As measured, TiO2 (P42/mnm) has a volume of 10.41 Å³/atom (diffraction).
Q: What does DFT-r2SCAN give for TiO2 (P6_222)?
A: The mean atomic volume is 20 Å3/atom.